DFT results

SrPtSi3 [I4mm] (at 5 GPa) was studied in r2SCAN, where its density of electronic states g(E) within roughly 0.2 eV on either side of the Fermi level equals 0.272 states/eV per atom.
LuBiO4 [C2/c] was studied in HSE06, where its average distance between Bi and its 6 nearest neighbours equals 2.149 angstrom.
ordered In0.4Ga0.2Al0.4N [No. 119] was studied in OFR2, where its mean atomic volume equals 12.5 Å³/atom.
LiGaSn [No. 69] was studied in HSE06, where its theoretical band-gap energy equals 0.00 eV.
Within r2SCAN, Fr2AgBiBr3Cl3 [Fmm2] is found to have an average distance between Br and its 2 nearest neighbours of 2.840 angstrom.
MgO [No. 225] (uniaxial strain ∥ [111]: +0.75%) was studied in PBEsol, where its theoretical band-gap energy equals 4.56 eV. In the lab, unstrained MgO (magnesia, Fm-3m) shows a band gap of 7.8 eV.
Within PET-OMAD-S (machine-learned potential), HfTaNbIr [No. 216] is found to have a min. optical phonon freq. at Γ (imag. as negative) of 129.4 cm^-1.
Within r2SCAN, ordered In0.2Ga0.6Al0.2N [No. 160] ((0001) biaxial strain, ε∥ = +1.6%, ε⊥ = 0) (remark: without LO-TO splitting) is found to have a highest optical phonon frequency at Γ of 765 cm^-1.
Cs3TlF4 [No. 160] ((0001) in-plane biaxial strain of +1%) was studied in PBEsol (remark: without LO-TO splitting), where its highest optical phonon frequency at Γ equals 207 cm^-1.
TaNb2V2 [No. 63] was studied in LDA, where its mean atomic volume equals 15.4 Å³/atom.
Within r2SCAN, InPO4 [No. 82] is found to have a total energy with respect to the I41/amd structure of 83.25 meV/atom.
Within SOGGA, CaWO4 [I41/a] (+2.25% shear strain between [001] and [110]) is found to have an energy relative to the unstrained structure of 0.559 meV/atom and a shear stress τ of 0.620 GPa.
Within MEAM (force field), 27R-SiC [R3m] (remark: without LO-TO splitting) is found to have a highest optical phonon frequency at Γ of 1202 cm^-1. As measured, SiC (3C (zinc blende), F-43m) has a highest zone-centre phonon of 797.5 cm⁻¹ (292 K, FTIR reflectance).
Within optB86b-vdW, Pt3PdSi2 [No. 8] is found to have a density of electronic states g(E) within roughly 0.2 eV on either side of the Fermi level of 0.479 states/eV per atom.
ordered Rb0.5K0.5LiS [No. 99] was studied in PET-OMat-S+D3(BJ) (machine-learned potential), where its mean atomic volume equals 21.6 Å³/atom.
ordered Zr0.5Ti0.5Ir3 [No. 123] was studied in PBEsol (remark: without LO-TO splitting), where its highest optical phonon frequency at Γ equals 245 cm^-1.
Rb4ClBr3 [Pm-3m] was studied in HSE06, where its theoretical band-gap energy equals 5.52 eV.
ordered Ti3RuZn0.5Cd1.5 [No. 107] was studied in PBEsol, where its bulk modulus B equals 136 GPa.
MgAu2SiTe4 [I-42m] was studied in HSE06, where its formation energy from the elements equals -0.30 eV/atom.
MnRh2Al3 [P4/mmm] (+2% biaxial strain in the (110) plane) was studied in HSE06, where its mean atomic volume equals 14.0 Å³/atom.
Within r2SCAN, GdRu2 [No. 227] (in the unit cell of GdFe2) (remark: without LO-TO splitting) is found to have a highest optical phonon frequency at Γ of 296 cm^-1.
CuAl2-type FeGe2 was studied in PBEsol, where its mean atomic volume equals 13.7 Å³/atom.
Within PBEsol, Pb4CdSe5 [I4/m] is found to have a min. optical phonon freq. at Γ (imag. as negative) of -33.07 cm^-1.
Within r2SCAN, ZnCdSi2Ge2O10 [C2] (remark: doubtful: the cell and its end members may not have kept one structure) is found to have a mixing energy relative to CdSiGeO5 and ZnSiGeO5 in the C2/c structure of 30.52 meV/atom.
Within r2SCAN, NaLiRaSnSe4 [I-4] is found to have a hole eff. mass (directional harmonic avg.) of 1.171 m_e, a max. Γ phonon freq. (computed cell) of 313.7 cm^-1 and a mixing energy relative to Li2RaSnSe4 and Na2RaSnSe4 in the I-42m structure of -8.614 meV/atom.
Within PET-MAD-S 1.6 (machine-learned potential), Ca6STeSe4 [No. 12] is found to have a mean atomic volume of 26.7 Å³/atom.
Within r2SCAN+rVV10, cubic diamond (C) is found to have a mean atomic volume of 5.6 Å³/atom. Measurements on C (Fd-3m) find a volume of 5.67 Å³/atom (323 K, diffraction).
Within HSE06, CdGaAlSSe3 [P1] (+2% biaxial strain in the (001) plane, other dimensions held) (remark: without LO-TO splitting) is found to have a highest optical phonon frequency at Γ of 404 cm^-1.
Sc2Co4BCSi2 [No. 38] was studied in BLYP, where its mean atomic volume equals 12.0 Å³/atom.
Li2TiN2 [P-3m1] was studied in r2SCAN, where its min. optical phonon freq. at Γ (imag. as negative) equals 111.1 cm^-1, its mean electronic dielectric constant ε∞ equals 8.826 and its long-wavelength index of refraction (isotropic average) equals 2.971.
Sc3Ni2Ga [No. 123] was studied in HSE06, where its mean atomic volume equals 16.8 Å³/atom.
ottemannite Sn2S3 ((001) in-plane biaxial strain of -1%) was studied in r2SCAN+rVV10, where its energy relative to the unstrained structure equals 1.105 meV/atom and its average in-plane normal stress (+ tensile, − compressive) equals -0.756 GPa.